DFT results

compound	symmetry	case	method	remark	result	observed
SnSiC2	P3m1	on the lattice of PbSiC2	r2SCAN meta-GGA	-	computed Eg 1.37 eV	-
orthorhombic GaB₃N₃P	No. 25	2 GPa	GFN1-xTB (tight binding)	-	mean atomic volume 10.9 Å^3/atom	-
Hg5Se2Te3	R3m	+1% biaxial strain in the (001) plane	DFT (PBE)	without LO-TO splitting	highest Γ-point phonon frequency 149 cm-1	-
palmierite-type Sr₃P₂O₈	-	(0001) biaxial strain, ε = -0.8%	DFT-LDA	without LO-TO splitting	highest Γ-point phonon frequency 1058 cm-1	unstrained Sr3P2O8 (R-3m): highest zone-centre phonon 1071 cm⁻¹ (powder, Raman)
hexagonal Mo₃HfS₈	No. 187	-	GFN1-xTB (tight binding)	doubtful: it relaxed to a cell whose proportions differ from the given one's by over 8%	bulk modulus 52 GPa	-
orthorhombic Nb₃TaO₈	No. 21	ε_biax = +2% in the (100) plane, all other strains zero	DFT (PBEsol)	doubtful	D(E) averaged from about 0.4 eV below to about 0.4 eV above EF 0.236 states/eV per atom	-
tetragonal PtAg₃CuAl₃	No. 99	-	PET-OMat-S (machine-learned potential)	-	C11 107.0 GPa; C12 110.6 GPa; C13 90.97 GPa; C33 138.4 GPa; C44 48.06 GPa	-
orthorhombic CoNiSi₂	No. 25	-1% [001] uniaxial strain	DFT (PBEsol)	-	magnetization M 0.06 μB/atom	-
rhombohedral MgBeZn₂S₄	No. 160	-	DFT (PBEsol)	-	directional harmonic mean hole mass ⟨1/mh*⟩⁻¹ 0.518 m_e; shear modulus (VRH average) 30.35 GPa; Hill-averaged Young's modulus 80.26 GPa; C11 121.0 GPa; C12 52.63 GPa	-
SnSi5C6	P3m1	-	r2SCAN meta-GGA	-	mean atomic volume 11.2 Å^3/atom	-
orthorhombic silica (SiO₂)	No. 70	+1% [100] uniaxial strain	DFT (PBE)	-	computed direct band gap 5.495 eV	unstrained SiO2 (P42/mnm): optical gap 8.75 eV (single crystal, 290 K, optical absorption threshold)
tetragonal Ru₂Ni	No. 129	-	MACE-MPA-0 (machine-learned potential)	-	formation enthalpy 0.11 eV/atom	-
hexagonal Ru₄GeSi	No. 187	-	r2SCAN meta-GGA	-	magnetization M 0.41 μB/atom	-
tetragonal SnCd₃Se₃Te	No. 99	-	rVV10	-	D_calc 6.428 g/cm³; average nearest-neighbor distance ⟨dNN⟩ 2.873 Å; cell length a 4.217 Å; lattice parameter c 11.92 Å; ⟨dNN⟩ (Cd site, 3-fold coordination) 2.935 Å	-
orthorhombic WMo₂N₃	No. 36	-	PET-OMAD-S (machine-learned potential)	-	bulk modulus 353 GPa	-
NaYMn2O6	Pmn21	-	PBE+U	-	mean atomic volume 10.6 Å^3/atom	-
orthorhombic NbTi₃O₈	No. 25	shear strain of +4.5% between the [010] and [100] directions	MACE-MPA-0 (machine-learned potential)	-	E_strained − E_unstrained 2.683 meV atom⁻¹; τ_shear 1.057 GPa	-
tetragonal PtPdSi	No. 129	-	DFT (PBE)	-	D_calc 11.58 g/cm³; average nearest-neighbor distance ⟨dNN⟩ 2.485 Å	-
tetragonal ScCu₂PS₂	No. 139	-	MACE-MPA-0 (machine-learned potential)	-	shear modulus (VRH average) 18.48 GPa; Hill-averaged Young's modulus 51.15 GPa; C11 112.0 GPa; C12 48.69 GPa; C13 47.40 GPa; C33 159.1 GPa	-
monoclinic InGa₂BN₄	No. 8	20 GPa	PBE+D3(BJ)	-	mean atomic volume 10.0 Å^3/atom	-
tetragonal TlGaSSe	No. 123	-	PET-OMat-S (machine-learned potential)	-	mean atomic volume 23.6 Å^3/atom	-
Pb	Fm-3m	-	AM05	-	D(E) averaged from about 0.2 eV below to about 0.2 eV above EF 0.490 states/eV per atom; average electron speed at the Fermi level 14.31 10⁵ m/s	-
orthorhombic Ba₄AlSn₃	No. 25	-	RPBE	-	formation enthalpy -0.65 eV/atom	-
L12 TiPd₃	-	-	EAM (force field)	-	polycrystalline longitudinal sound velocity 4.402 km/s; transverse elastic wave velocity in the polycrystal 1.871 km/s; θD from the mean sound velocity 251.4 K	-
zinc-blende GaN	F-43m	-	LAK	-	computed Eg 2.33 eV	band gap 3.28 eV (zincblende, 0 K)
Ti3MoCN3	Amm2	-3% biaxial strain in the (001) plane	DFT-LDA	-	D(E) averaged from about 0.2 eV below to about 0.2 eV above EF 0.308 states/eV per atom	-
orthorhombic InGaAlSb₃	No. 44	(100) biaxial strain, ε = -1%	PET-OMat-S (machine-learned potential)	-	softest optical mode frequency at q = 0 (negative if unstable) 43.10 cm-1	-
BaRu2P2	I4/mmm	-	r2SCAN meta-GGA	-	D(E) averaged from about 0.2 eV below to about 0.2 eV above EF 0.325 states/eV per atom	-
Ge3Si2	R-3m	-	DFT (PBEsol)	doubtful: the gap is so narrow that the bands may be inverted	electron band mass 0.26 m_e	-
rhombohedral Sc₂AlGaO₆	No. 146	(0001) biaxial strain, ε = +3.6%	DFT (PBE)	-	out-of-plane strain ε⊥ for the (0001) orientation -2.621 %	-
L11 CoPt	-	-	DFT (PBE)	-	magnetization M 1.07 μB/atom	CoPt (tetragonal, P4/mmm): saturation moment per atom 1.18 μB (low temperature)
tetragonal Ba₂CoSi₂O₇	-	-	PBE+U	-	cell length a 8.294 Å; lattice parameter c 5.460 Å	a = 8.171, c = 5.337 Å (293 K, diffraction)